First-principles data

Compound & Space group & System & Method & Volume [Å³ per atom] & lab value \\
\hline
Rh$_2$Se$_3$ & Pbcn & - & r2SCAN meta-GGA & 18.3 & - \\
RhAg$_2$CaCl$_8$ & P2/m & - & r²SCAN+rVV10 & 23.4 & - \\
TaNbC & P-3m1 & randomly mixed alloy & r2SCAN meta-GGA & 14.0 & - \\
Mo$_{0.361}$W$_{0.639}$Se$_2$ & P6$_3$/mmc & randomly mixed alloy & r²SCAN+rVV10 & 20.7 & - \\
Ba$_2$P$_2$S$_6$ & P2$_1$/c & - & r²SCAN+rVV10 & 25.5 & volume 25.44 Å³/atom (diffraction) \\
NbO$_2$ & P2$_1$/c & - & r2SCAN meta-GGA & 11.7 & NbO2 (I41/a): volume 11.69 Å³/atom (diffraction) \\
Mg$_{1.857}$Mn$_{0.143}$Si & Fm-3m & randomly mixed alloy & r2SCAN meta-GGA & 20.9 & - \\
MgW0.65Mo0.35O4 & P2/c & random alloy & r2SCAN meta-GGA & 10.9 & - \\
Zn$_2$Ba$_2$F$_9$ & Pnma & - & r2SCAN meta-GGA & 14.2 & - \\
Ga$_{0.208}$Al$_{1.792}$O$_3$ & R-3c & randomly mixed alloy & r2SCAN meta-GGA & 8.6 & - \\
PtSiBi & R-3m & - & r²SCAN+rVV10 & 21.4 & - \\
B-Gd$_2$O$_3$ & - & - & r2SCAN meta-GGA & 14.5 & Gd2O3 (Ia-3): volume 15.70 Å³/atom (diffraction) \\